Simulation summary

| Compound | Symmetry | Functional | Volume per atom [Å³/atom] | measured |
|---|---|---|---|---|
| ordered Ge₀.₂₅Si₀.₇₅O₂ | P2/m | r²SCAN | 8 | - |
| Sn4Se7S | P3m1 | r2SCAN+D3(BJ) | 26 | - |
| Co₃NiH₄ | Pm3̄m | PET-OMat-S (machine-learned potential) | 6 | - |
| GaAs | - | GFN1-xTB (tight binding) | 24 | volume 22.59 Å³/atom (diffraction) |